crystal & symmetry & case & experiment & method & remark & result \\
\hline
Mn2Nb2O7 & C2/m, no. 12 & - & - & r2SCAN+rVV10 & not the ground state & conduction-band effective mass 1.60 m_e \\
3C-silicon carbide(1 1 0) surface & - & 9.3-Å-thick slab passivated with hydrogen & bulk SiC (cubic, F-43m): smallest direct gap = 6.0 eV (300 K) & HSE06 & - & calculated direct gap Eg,dir 2.984 eV \\
corundum-type In2O3 & R-3c & (0001) surface, 4.8 Å film & In2O3 (Ia-3): electron affinity = 4.5 eV & PBEsol & - & CBM depth below vacuum 4.44 eV \\
m-zirconia(0 1 0) surface & - & 5.2 Å thick film & ZrO2 (monoclinic, P21/c): mean surface energy = 2.9 J/m² (surface enthalpy, hydrated surface, averaged over facets, calorimetry on nanoparticles) & PBE & - & specific surface energy 2.15 J m-2 \\
IrNi3 & R-3m & (11-20) surface, 7.8 Å film & - & r2SCAN+rVV10 & doubtful: it includes the strain energy of another functional's geometry & specific surface energy 2.80 J m-2 \\
α-tungsten diphosphide & - & - & - & PBE & doubtful: it includes the strain energy of another functional's geometry & E_f -0.38 eV/atom \\
simple cubic germanium & Pm-3m, no. 221 & - & Ge (Fd-3m): volume = 22.63 Å³/atom (298 K, diffraction) & PBE & - & cell volume per atom 20.6 Å3/atom \\
Sn2GeS2Se4 & Cm, no. 8 & two-dimensional (2D) nanosheet, number of layers: 1 & - & PBE+D3(BJ) & - & conduction-band effective mass 0.34 m_e \\
2H-aluminum phosphide(11-20) surface & - & 9.7 Å thick film & - & LDA & - & specific surface energy 1.06 J m-2 \\
ordered Sn0.5Si0.5O2 & P21, no. 4 & - & - & PBEsol & - & Si–neighbour distance averaged over the 4 closest atoms 1.634 Å \\
BeGeAs2(11-20) surface & R3m, no. 160 & 3.8 Å thick film & - & r2SCAN & - & E_vac − E_VBM 5.56 eV \\
InAlAsSb & R3m, no. 160 & P-on-As substitution (P_{As}), substituted fraction x = 1/7 & - & r2SCAN & doubtful: it includes the strain energy of another functional's geometry & substitutional energy 0.13 eV \\
Y2Sc2AlN5 & R3m, no. 160 & Hf-on-Y substitution (Hf_{Y}) (site 1 of 2), substituted fraction x = 1/6 & - & PBEsol & doubtful & substitutional energy -1.10 eV \\
Ti2VCN2 & P3m1, no. 156 & neutral Ti vacancy (Vac_{Ti}) (next to 6 N), 24-atom supercell, elemental reference states & - & LDA & doubtful: it includes the strain energy of another functional's geometry & defect formation energy 4.39 eV \\
rock-salt scandium phosphide(0 0 1) surface & Fm-3m, no. 225 & 10.6 Å thick film & - & PBE & - & average DOS within approximately ±0.2 eV of the Fermi level 0.119 states/eV per atom \\
sinoite (disilicon dinitride oxide) & - & (0 1 0) surface plane, 11.1 Å thick film & - & LDA & - & CBM depth below vacuum 3.92 eV \\